BiNaO₂ (space group C2/c) | MACE-MPA-0 (machine-learned potential) | volume per atom 16 Å³ per atom [experiment: volume 15.60 Å³/atom (diffraction)]
AlGa₂In₃N₆ (space group Cm), +1% uniaxial strain along [001] | GFN1-xTB (tight binding) | volume per atom 15 Å³ per atom